cubic Laves phase ErAl2 by PBEsol → mean atomic volume 19.7 Å^3/atom
hexagonal Ta3Hf3GeSi2 in P-62m by GAM → mean atomic volume 17.2 Å^3/atom
AuCd-type MoPt, under biaxial strain of +3% in the (001) plane by r2SCAN → mean atomic volume 15.7 Å^3/atom
tetragonal CeScNi2Bi2 intermetallic in P-4m2 by PET-OMat-S (machine-learned potential) → mean atomic volume 22.3 Å^3/atom
α-tetrathiafulvalene (C6H4S4) in P2_1/c, P = 1.5 GPa by r2SCAN+rVV10 → mean atomic volume 12.4 Å^3/atom; vs experimental value: C6H4S4 (P21/c) at ambient pressure: volume 14.38 Å³/atom (290 K, diffraction)
orthorhombic magnesium molybdenum nitride (Mg3MoN4) in Pmn2_1, under biaxial strain of +0.75% in the (010) plane by PBEsol → mean atomic volume 12.8 Å^3/atom
tetragonal Pt4NiCu3 intermetallic in P4/mmm, +3% [100] uniaxial strain by PBEsol → mean atomic volume 13.2 Å^3/atom
monoclinic Mn2Ir intermetallic in C2/m by r2SCAN → mean atomic volume 11.8 Å^3/atom